Simulation summary

GLLB-SC predicts that a (010)-oriented orthorhombic Cd2ZnTe3 surface (Imm2, #44) (13.5 Å film) has a calculated lowest direct band-gap energy E_dir of 2.281 eV. HSEsol predicts that a (010)-oriented orthorhombic GeSiO4 surface (Cmmm, #65) (6.2 Å film) has a calculated lowest direct band-gap energy E_dir of 3.974 eV. HSE06@PBE gives a (110)-oriented AlAs surface (6.1 Å film) a calculated lowest direct band-gap energy E_dir of 1.253 eV. As measured, bulk AlAs (zincblende, F-43m) has a smallest direct gap of 2.95 eV (300 K). HSE06@PBE predicts that α-Ga2O3 (R-3c) has a calculated lowest direct band-gap energy E_dir of 4.663 eV. In experiments on Ga2O3 (R-3c), the smallest direct gap is 5.3 eV (α (corundum)). PBE0@PBE gives a freestanding sheet of rhombohedral AsSbSTe2 (R3m, #160) (3 layers) a calculated lowest direct band-gap energy E_dir of 1.208 eV. PBE+D3 gives monoclinic BiSb3Se3Te3 (Pm, #6) a calculated lowest direct band-gap energy E_dir of 0.240 eV. PBE gives α-quartz GeO2 a calculated lowest direct band-gap energy E_dir of 3.317 eV. In the lab, GeO2 (P3121) shows a band gap of 6.6 eV (hexagonal, quartz type). LDA predicts that a (110)-oriented GaSb surface (8.8 Å film) has a calculated lowest direct band-gap energy E_dir of 0.824 eV. In the lab, bulk GaSb (F-43m) shows a band gap of 0.8 eV (80 K, optical absorption edge). PBEsol gives a (110) slab of roquesite (CuInS2) (3.9 Å film) a calculated lowest direct band-gap energy E_dir of 1.431 eV. Experimentally, bulk CuInS2 (tetragonal, I-42d) has a band gap of 1.5 eV (direct). HSE03 gives a (010)-oriented monoclinic MgZnO2 surface (Cm, #8) (8.1 Å film) a calculated lowest direct band-gap energy E_dir of 3.518 eV. Experiment gives MgZnO2 (alloy, P63mc) a band gap of 4.5 eV (film). HSE06 predicts that orthorhombic GeSc2SeTe3 (Imm2, #44) has a calculated lowest direct band-gap energy E_dir of 1.073 eV. HSEsol predicts that trigonal InAl2P3 (P3m1, #156) has a calculated lowest direct band-gap energy E_dir of 2.532 eV. LDA predicts that a freestanding sheet of rhombohedral InGaS2 (R3m, #160) (2 layers) has a calculated lowest direct band-gap energy E_dir of 1.547 eV. PBEsol predicts that orthorhombic SnSi2Ge3 (Imm2, #44) has a calculated lowest direct band-gap energy E_dir of 0.525 eV. PBEsol predicts that TiSiO4 (P21) has a calculated lowest direct band-gap energy E_dir of 4.134 eV. GLLB-SC predicts that a (100)-oriented monoclinic SiGe surface (C2/m, #12) (11.9 Å film, hydrogen-capped) has a calculated lowest direct band-gap energy E_dir of 1.500 eV. PBE0+D3(BJ)-ATM predicts that CdZn3O4 (P3m1) has a calculated lowest direct band-gap energy E_dir of 2.369 eV. As measured, CdZn3O4 (alloy, P63mc) has a band gap of 2.46 eV (film, near-band-edge luminescence). HSE06@PBE gives a freestanding sheet of rhombohedral BiSbSeTe2 (R3m, #160) (2 layers) a calculated lowest direct band-gap energy E_dir of 0.784 eV. GLLB-SC predicts that a freestanding sheet of orthorhombic GeSe (3 layers) has a calculated lowest direct band-gap energy E_dir of 1.675 eV. Measurements on GeSe (Pnma) find a smallest direct gap of 1.52 eV (nanostructure, 4 layers, diffuse reflectance). HSE06@PBE gives a (110)-oriented zincblende BeS surface (10.3 Å film) a calculated lowest direct band-gap energy E_dir of 4.500 eV. HSE06 predicts that a freestanding sheet of monoclinic Bi4S3Te3 (C2/m, #12) (2 layers) has a calculated lowest direct band-gap energy E_dir of 0.507 eV. Experimentally, bulk Bi2Te1.5S1.5 (alloy, R-3m) has a band gap of 0.2 eV (ARPES at 10-80 K). PBE+D3(BJ) gives a freestanding sheet of bulk Janus 3R-MoSSe (2 layers) a calculated lowest direct band-gap energy E_dir of 1.107 eV. HSE06@PBE predicts that a freestanding sheet of 3R-MoS2 (1 layer) (remark: doubtful: the step to a band edge, which was taken from another method's bands, may not hold here) has a calculated lowest direct band-gap energy E_dir of 2.439 eV. HSE06@PBE predicts that a (11-20)-oriented trigonal Sn2GeSeTe2 surface (P3m1, #156) (8.5 Å film) has a calculated lowest direct band-gap energy E_dir of 1.279 eV. LDA+SOC predicts that a freestanding sheet of CdI2-type HfS2 (1 layer) has a calculated lowest direct band-gap energy E_dir of 1.762 eV. HSE06@PBE gives orthorhombic SnSi2 (Imm2, #44) a calculated lowest direct band-gap energy E_dir of 1.214 eV. PBE0@PBE gives a (110)-oriented NaCl-type MgTe surface (16.7 Å film) a calculated lowest direct band-gap energy E_dir of 1.829 eV. Experimentally, bulk MgTe (F-43m) has a band gap of 3.5 eV (quoted in the Experimental column of Table 1). HSE06 predicts that a (100)-oriented orthorhombic ZrTiO4 surface (Pmn2_1, #31) (7.8 Å film) has a calculated lowest direct band-gap energy E_dir of 5.471 eV. When bulk ZrTiO4 (alloy, Pbcn) is measured, the band gap is 3.65 eV (diffuse reflectance at room temperature). HSE06@PBE predicts that the (11-20) surface of Ga3P2As (P3m1) (3.9 Å film) has a calculated lowest direct band-gap energy E_dir of 2.680 eV. HSE06@PBE predicts that a (110)-oriented tetragonal CdZnTe2 surface (I-42d, #122) (6.7 Å film) has a calculated lowest direct band-gap energy E_dir of 2.404 eV. r²SCAN gives a (100)-oriented orthorhombic Cd3SeS2 surface (Imm2, #44) (6.3 Å film) a calculated lowest direct band-gap energy E_dir of 2.059 eV. HSE06 gives rhombohedral Sn2GeSi (R3m, #160) a calculated lowest direct band-gap energy E_dir of 0.219 eV.